At the vdW-DF-C09 level, chalcopyrite CdGeAs2 shows a volume of 25.7 Å³/atom.
According to DFT (PBEsol), Co2Cu3In5 (P3m1, No. 156) has a density of states within about 0.2 eV of the Fermi level of 0.579 states/eV per atom, a spin polarisation near the Fermi level of -28.28 % and a largest spin moment on one atom of 0.979 μB.
According to HSE12s, IrN2 (P21/c, No. 14) (uniaxially strained by +0.5% along [010]) has a calculated band gap of 1.04 eV.
At the MEAM (force field) level, L12 VCo3 (+2.4% biaxial strain parallel to (001), zero out-of-plane strain) shows an energy relative to the unstrained cell of 15.49 meV/atom and a mean in-plane stress, positive in tension of 8.760 GPa.
According to PET-OMat-S+D3(BJ) (machine-learned potential), C14H12O8S4 (P-1, No. 2) (uniaxially strained by +1.2% along [100]) has a volume of 11.2 Å³/atom. When unstrained C14H12O8S4 (P-1) is measured, the volume is 11.43 Å³/atom (100 K, diffraction).
At the r2SCAN meta-GGA level, Pb3Zn2Se2Te3 (R3m, No. 160) shows a formation energy of -0.45 eV/atom.
At the HSE06+D3 level, C26H8F4N4S2 (P21/c, No. 14) shows a calculated smallest direct gap of 0.758 eV and a hole mass (harmonic mean over directions) of 3.398 m_e.
At the HSE06+D3 level, C19H14F6N2 (P-1, No. 2) shows a volume of 10.2 Å³/atom. When it is measured, the volume is 10.38 Å³/atom (90 K, diffraction).
At the PET-OMat-S (machine-learned potential) level, VO2 (Fm-3m, No. 225) (in the WO2 lattice) shows a longitudinal speed of sound in a polycrystal of 6.663 km/s, a transverse speed of sound in a polycrystal of 3.647 km/s and an elastic Debye temperature of 549.3 K. Experiment gives unstrained VO2 (phase not stated) a Debye temperature of 750 K (150 to 300 K, calorimetric, heat capacity).
According to r2SCAN meta-GGA, cubic perovskite BaMoO3 (Pm-3m, No. 221) has a density of states within about 0.2 eV of the Fermi level of 0.384 states/eV per atom, a shear modulus (Hill average) of 101.7 GPa, a Young's modulus (Hill average) of 259.8 GPa, an elastic constant C11 of 346.6 GPa, an elastic constant C12 of 118.2 GPa and an elastic constant C44 of 94.16 GPa. In experiments on it, the shear modulus is 94 GPa (cubic perovskite).
According to HSE12s, Fe3CoPtNi7 (Pmmm, No. 47) (remark: doubtful: the cell isn't fully relaxed) has a density of states within about 0.4 eV of the Fermi level of 0.308 states/eV per atom, a spin polarisation near the Fermi level of -30.57 % and a largest spin moment on one atom of 3.593 μB.
According to LDA+SOC, NbPt2 (Immm, No. 71) has a density of states within about 0.2 eV of the Fermi level of 0.566 states/eV per atom and a mean Fermi velocity of 5.753 10⁵ m/s.
According to DFT (PBEsol), AgCdAlTe3 (Cm, No. 8) (-0.8% equibiaxial strain in (001)) has a calculated band gap of 0.45 eV.
At the N12 level, BaLuLiS2Te (Cmcm, No. 63) (remark: doubtful: it includes the strain energy of another functional's geometry) shows a formation energy of -1.55 eV/atom.
At the r2SCAN meta-GGA level, Ge2Si5C (P3m1) (at 6 GPa) shows a calculated band gap of 0.00 eV.
At the r2SCAN meta-GGA level, B7NP6 (I-4m2, No. 119) (-1.5% equibiaxial strain in (001)) shows a hole mass (harmonic mean over directions) of 0.295 m_e, an energy relative to the unstrained cell of 6.871 meV/atom and a mean in-plane stress, positive in tension of -6.771 GPa.
At the PBEsol+D3(BJ) level, Rb2KCu3As2 (R-3m, No. 166) (remark: doubtful: it includes the strain energy of another functional's geometry) shows a formation energy of -0.17 eV/atom.
At the GW (G0W0 from r2SCAN) level, Be2Zn5S7 (R3m) (+2% biaxial strain in the (0001) plane) shows a calculated smallest direct gap of 3.944 eV.
At the DFT (PBEsol) level, In7Pb5 (Pmm2, No. 25) (+1.5% equibiaxial strain in (001)) shows a volume of 27.9 Å³/atom.
According to DFT (PBEsol), Mo4Al (I4/m, No. 87) (remark: without LO-TO splitting) has a highest zone-center phonon frequency of 324 cm-1.
According to HSE06 hybrid DFT, ordered Cs0.25Rb0.75GdTe2 (R-3m, No. 166) has a mean electron effective mass of 0.47 m_e.
At the HSE06 hybrid DFT level, C12H30I4N2 (C2/m, No. 12) shows a calculated smallest direct gap of 2.752 eV.
At the PET-OMat-S (machine-learned potential) level, ZrNb3AlN5 (Imm2) shows a formation energy of -1.12 eV/atom.
According to HSE06 hybrid DFT, Ba4Bi2S (I4/mmm, No. 139) (under an applied pressure of 1.5 GPa) has a lattice constant a of 5.734 Å, a lattice constant c of 18.15 Å, a density of 5.562 g/cm³, a mean distance to the nearest neighbour of 3.132 Å, a shortest distance from Bi to its first shell of neighbours of 3.440 Å and a longest distance from Bi to its first shell of neighbours of 4.135 Å.